Simulation summary

formula & symmetry & system & method & remark & volume per atom [Å³ per atom] & measured \\
\hline
Ti4FeS8 & C2/m & at 10 GPa & GFN1-xTB (tight binding) & doubtful: it relaxed to a cell whose proportions differ from the given one's by over 8% & 14.5 & Ti4FeS8 (C2/m) at ambient pressure: volume = 17.82 Å³/atom (diffraction) \\
Ba3 O6 Y2 & I4/mmm & - & DFT-r2SCAN & - & 18.7 & - \\